{"formula": "ordered Zr0.5Ti0.5O2", "sg": "Cmmm, no. 65", "case": "+0.8% equibiaxial strain in (100)", "xc": "rigid-ion Morse (force field)", "remark": "without LO-TO splitting", "highest zone-center phonon frequency [cm-1]": 895, "expt.": "unstrained Zr0.5Ti0.5O2 (zirconium titanate, Zr/Ti disordered, Pbcn): highest zone-centre phonon 790 cm⁻¹ (powder, Raman spectroscopy)"}
{"formula": "2H-ZnS", "case": "-2% equibiaxial strain in (0001)", "xc": "DFT-PBE", "remark": "without LO-TO splitting", "highest zone-center phonon frequency [cm-1]": 328, "expt.": "unstrained ZnS (F-43m): highest zone-centre phonon 278 cm⁻¹ (at 16 K, by Raman scattering)"}
{"formula": "ordered Ga0.5Al0.5P0.5Sb0.5", "sg": "R3m, no. 160", "xc": "DFT-PBEsol", "volume [Å³/atom]": 25}
{"formula": "Cu2La", "sg": "P6/mmm, no. 191", "case": "at 3 gigapascals", "xc": "DFT-PBEsol", "density of states within about 0.2 eV of the Fermi level [states/eV per atom]": 0.574, "mean Fermi velocity [10⁵ m/s]": 5.419}
{"formula": "ordered Ge0.5Si0.5C", "sg": "P-6m2, no. 187", "case": "-0.75% equibiaxial strain in (0001)", "xc": "MACE-MPA-0+D3(BJ) (machine-learned potential)", "remark": "doubtful: it relaxed to a cell whose proportions differ from the given one's by over 8%", "volume [Å³/atom]": 15}
{"formula": "TiHfZrSr3O9", "sg": "Amm2, no. 38", "xc": "r2SCAN+rVV10", "calculated band gap [eV]": 3.0}
{"formula": "Al2NiCo", "sg": "Fm-3m, no. 225", "xc": "MACE-MPA-0 (machine-learned potential)", "lowest optical phonon at the zone centre (negative if imaginary) [cm⁻¹]": 190.0}
{"formula": "fluorite-type LuH2", "sg": "Fm-3m", "xc": "DFT-r2SCAN", "lowest optical phonon at the zone centre (negative if imaginary) [cm⁻¹]": 998.8}
{"formula": "V2Se2Te", "sg": "R3m, no. 160", "xc": "LAK", "density of states within about 0.2 eV of the Fermi level [states/eV per atom]": 0.853, "spin polarisation near the Fermi level [%]": 92.70, "largest spin moment on one atom [μB]": 2.187}
{"formula": "FeBiO3", "sg": "R3c, no. 161", "case": "-1.5% equibiaxial strain in (0001)", "xc": "PBE+U", "remark": "not the ground state", "largest spin moment on one atom [μB]": 4.464, "expt.": "unstrained FeBiO3 (rhombohedrally distorted perovskite, R3c): ordered moment 4.11 μB (single crystal, for Fe)"}
{"formula": "wolframite-type WZnO4", "case": "-1.5% strain applied along the [100] axis", "xc": "DFT (LDA)", "energy relative to the unstrained cell [meV/atom]": 1.132, "uniaxial stress, positive in tension [GPa]": -2.316}
{"formula": "AlBi2ScO6", "sg": "R3, no. 146", "xc": "SevenNet-l3i5 (machine-learned potential)", "bulk modulus [GPa]": 108}